Formula & Symmetry & Case & Functional & Remark & Result & measured \\
\hline
Mg3Zn5Se8 & Pm & - & r²SCAN & - & density ρ 4.454 g cm⁻³; average nearest-neighbor distance 2.476 Å; cell parameter a 9.722 Å; lattice parameter b 4.074 Å; c-axis length 9.727 Å; interaxial angle β in the conventional cell 93.25 ° & - \\
ordered NaCaAs₀.₅Sb₀.₅ & P4mm, no. 99 & - & PBEsol & doubtful & effective mass of electrons 0.49 m_e & - \\
NiReS₄ & P2/m, no. 10 & - & PET-OMat-S (machine-learned potential) & doubtful: it relaxed to a cell whose proportions differ from the given one's by over 8% & wavenumber of the lowest-lying optical phonon at the Brillouin zone centre (negative if imaginary) 118.6 cm-1 & - \\
Li₂ZrTeO₆ & R3, no. 146 & - & GW (G₀W₀@PBE) & - & theoretical lowest direct band-gap energy E_dir 5.645 eV & - \\
ZrTi₅N₆ & C2/m, no. 12 & +2% biaxial strain parallel to (001) & r²SCAN & - & maximum first-shell bond length around nitrogen 2.226 Å; lattice strain perpendicular to the (001) planes -1.419 % & - \\
monoclinic Cr₃Se₄ & - & - & PET-OMat-S (machine-learned potential) & - & atomic volume 20.1 Å³ per atom & - \\
Sn4S2SeTe & C2/m & - & optB88-vdW & - & atomic volume 27.5 Å³ per atom & - \\
CdSnO₂ & - & sheet & PBEsol & - & ionization energy 4.57 eV & - \\
K₆NbVSe₈ & R3, no. 146 & - & PBEsol & - & heat of formation -1.03 eV per atom & - \\
α-BaSnP₂O₈ & - & uniaxial strain ε = -4.5% along [010] & vdW-DF-C09 & - & theoretical bandgap 3.52 eV & unstrained BaSnP2O8 (C2/m): optical gap 3.65 eV (UV absorption edge, UV-Vis absorption) \\
Na₂TiMoO₆ & P4/mmm, no. 123 & - & MACE-MPA-0 (machine-learned potential) & - & single-crystal elastic constant C44 69.99 GPa & - \\
Pt₆CoNiSi₈ & Cm, no. 8 & +1% biaxial strain parallel to (001) & PBEsol & - & cell parameter a 11.86 Å; lattice parameter b 7.142 Å; c-axis length 5.381 Å; density ρ 11.02 g cm⁻³; average nearest-neighbor distance 2.360 Å; distance from silicon to the closest atom in its first coordination shell 2.310 Å & - \\
dolomite-type BaB₂TiO₆ & - & - & PBEsol & - & atomic volume 12.0 Å³ per atom & volume 11.92 Å³/atom (diffraction) \\
manganese sulfide & P6₃/mmc, no. 194 & - & WC & not the ground state & electronic density of states near the Fermi level (within about 0.2 eV) 0.701 states/eV per atom; Fermi velocity averaged over the Fermi surface 3.378 10⁵ m/s; degree of spin polarisation around EF 15.60 %; maximum atom-resolved spin moment 3.928 μ_B & MnS (α, Fm-3m): ordered moment 5 μB (for Mn, low temperature, neutron diffraction) \\
ordered HgS₀.₅Se₀.₅ & P4̄m2, no. 115 & - & LDA & without LO-TO splitting & highest-frequency Γ mode without LO–TO splitting 238 cm-1 & - \\
ordered Ga₀.₅Al₀.₅Sb & P4̄m2, no. 115 & - & PET-MAD-S 1.6 (machine-learned potential) & - & atomic volume 29.2 Å³ per atom & - \\